Calculated properties

- Pt2Al3, (10-10) slab, about 11 Å thick, with Si for the outermost Al: DFT (PBE) work function 4.83 eV
- rock-salt CsCl: DFT-LDA calculated lowest direct band-gap energy E_dir 4.666 eV; vs experiment: CsCl (Pm-3m): band gap = 8.3 eV
- TaVN2 (Imm2, orthorhombic): MACE-MPA-0 (machine-learned potential) atomic volume 10.0 Å³/atom
- SnSSe (Cm, monoclinic): HSE06 hybrid DFT calculated energy band gap 1.43 eV; vs experiment: SnSSe (alloy, P-3m1): band gap = 1.59 eV (nanostructure, diffuse reflectance)
- SnGeSe2 (Pmc21): rev-vdW-DF2 CBM effective mass 0.24 m₀
- BiOBr, Sn substituting for Bi in a sheet, 1 in 8: DFT (PBE) (remark: doubtful) calculated largest eigenvalue gap in the neighborhood of the Fermi level 0.868 eV
- WMoO4 (P-6m2): PBE0 calculated largest eigenvalue gap in the neighborhood of the Fermi level 1.625 eV, calculated gap between the highest occupied and lowest unoccupied levels 1.625 eV
- (11-20)-oriented ScTaC2 surface (R-3m, rhombohedral), 6.3 Å film: DFT-LDA work function 3.80 eV
- lautite (CuAsS), (100) face, 11.4 Å film: DFT (PBEsol) calculated lowest direct band-gap energy E_dir 0.221 eV
- RuIrSi2 (P4/mmm): PET-OMAD-S (machine-learned potential) (remark: without LO-TO splitting) highest phonon wavenumber at q = 0 (without LO–TO splitting) 426 1/cm
- α-GeTe (R3m), (11-20) surface, 8.5 Å film: DFT-LDA calculated lowest direct band-gap energy E_dir 0.718 eV
- ScGaO3 (R3c, rhombohedral): DFT (PBEsol) lattice parameter a 5.174 Å, unit-cell edge length c 13.73 Å
- InSbSe3, neutral point defect V_Se (next to 3 Sb) in a sheet, 35-atom cell: r2SCAN meta-GGA (remark: doubtful) electron affinity (EA) 5.13 eV
- (010)-oriented m-Li2ZrO3 surface, 9.1 Å film: HSE06@PBE calculated energy band gap 4.94 eV; vs experiment: bulk Li2ZrO3 (C2/c): smallest direct gap = 5.5 eV (powder, UV-vis diffuse reflectance)
- HfZrC2 (P4/mmm, tetragonal), neutral point defect V_Zr, 32-atom cell, from the pure elements: PET-MAD-S 1.6 (machine-learned potential) formation enthalpy 9.01 eV
- CuCrS2 (R3m): mBJ highest spin moment of any atom 2.755 μ_B; vs experiment: ordered moment = 2.37 μB (for Cr, by neutron diffraction)
- R8 Ge: PET-MAD-S 1.6 (machine-learned potential) atomic volume 20.9 Å³/atom; vs experiment: Ge (Fd-3m): volume = 22.64 Å³/atom (298 K, diffraction)
- (100)-oriented orthorhombic PdSi surface, 8.4 Å film: DFT (PBE) surface energy 1.48 J m-2
- (11-20)-oriented CoAg surface (R-3m, rhombohedral), 9.3 Å film: SevenNet-l3i5 (machine-learned potential) surface energy 1.19 J m-2
- Li2H4O2BrCl (P21/m): SevenNet-0 (machine-learned potential) formation energy -1.37 eV atom⁻¹
- GeSc2Se3S (Imm2): PET-OMAD-S (machine-learned potential) atomic volume 22.1 Å³/atom
- Ti7WC4 (R3m), Cl substituting for C (next to 6 Ti), 1 in 8: DFT (PBEsol) lattice parameter a 6.039 Å, unit-cell edge length c 14.83 Å, mean dopant-site bond length (CN = 6) 2.274 Å, relative change in volume per atom 2.189 %
- InGa2P3 (Imm2, orthorhombic): PET-OMAD-S (machine-learned potential) formation energy -0.32 eV atom⁻¹
- GeCrTe3 (R-3, rhombohedral), nanosheet, 2 layers: DFT-LDA ionization energy 5.13 eV
- Ga3Al2N5 (Cm, monoclinic), neutral point defect V_Ga (site 1 of 3), 30-atom cell: DFT (PBEsol) total magnetic moment per cell 3 μ_B, highest spin moment of any atom 0.453 μ_B
- TaNb2N5 (Cmc2_1, orthorhombic): MACE-MPA-0 (machine-learned potential) bulk modulus B0 198 GPa
- FeB (Cmcm, orthorhombic): DFT (PBEsol) net magnetic moment μ 0.59 μB/atom; vs experiment: FeB (FeB type, Pnma): saturation moment per atom = 0.56 μB (bulk magnetic measurements)
- Na4Li2MnCl8 (I4/mmm, tetragonal), point defect Se_Cl (next to 2 Li and 4 Na), 1 in 16: HSE06 hybrid DFT calculated largest eigenvalue gap in the neighborhood of the Fermi level 4.674 eV, calculated gap between the highest occupied and lowest unoccupied levels 0.000 eV, total magnetic moment per cell 11 μ_B, highest spin moment of any atom 4.467 μ_B
- (11-20)-oriented wurtzite HgSe surface, 6.5 Å film: DFT (PBEsol) calculated energy band gap 1.05 eV; vs experiment: bulk HgSe (F-43m): band gap = 0.0 eV (zero-gap material)
- NaH4N3C3O4 (P-1, triclinic): PBE+D3(BJ) atomic volume 9.9 Å³/atom; vs experiment: volume = 9.97 Å³/atom (296 K, diffraction)
- (110)-oriented B2 IrAl surface (Pm-3m, cubic), 4.2 Å film: DFT (PBE) DOS near EF (about ±0.2 eV) 0.783 states/eV per atom
- (11-20)-oriented LiNbS3 surface (R3c, rhombohedral), 6.3 Å film: DFT (PBE) ionization energy 6.11 eV